Benchmark for δ-CsPbI3 (Pnma)

Bulk modulus
- calculated, r2SCAN+rVV10: 15.9 GPa
- lab: 27.7 GPa (orthorhombic Pnma, 298 K, synchrotron XRD)

Formation energy
- calculated, DFT-LDA: -1.018 eV/atom
- calculated, PBE0: -1.166 eV/atom
- calculated, vdW-DF2: -1.141 eV/atom
- calculated, AM05: -1.004 eV/atom
- calculated, SCAN: -1.129 eV/atom
- calculated, PBE+D3: -1.045 eV/atom
- calculated, vdW-DF3-opt2: -1.052 eV/atom
- calculated, optB88-vdW: -1.099 eV/atom
- calculated, GGA-PBE: -1.052 eV/atom
- calculated, HSE: -1.154 eV/atom
- calculated, r²SCAN: -1.214 eV/atom
- calculated, MACE-MPA-0 (machine-learned potential): -1.2 eV/atom
- calculated, RPBE: -1.06 eV/atom
- calculated, HSE06+D3: -1.152 eV/atom
- lab: -538.9 kJ/mol, or -1.117 eV/atom (formation enthalpy, solution calorimetry in DMSO)

Volume
- calculated, rev-vdW-DF2: 44.6 Å³/atom
- calculated, AM05: 47 Å³/atom
- calculated, rVV10: 45.05 Å³/atom
- calculated, HSE06+D3: 42.7 Å³/atom
- calculated, HSE: 47.1 Å³/atom
- calculated, MACE-MPA-0 (machine-learned potential): 48.65 Å³/atom
- calculated, revTPSS: 46.88 Å³/atom
- calculated, GGA-PBE: 48.47 Å³/atom
- calculated, DFT-LDA: 40.98 Å³/atom
- calculated, revPBE+D3: 44.94 Å³/atom
- calculated, B3LYP: 51.63 Å³/atom
- calculated, PBE0: 47.3 Å³/atom
- calculated, SCAN: 45.86 Å³/atom
- calculated, GGA-PBEsol: 43.81 Å³/atom
- lab: 44.51 Å³/atom (295 K, diffraction)
- lab: 44.39 Å³/atom (293 K, diffraction)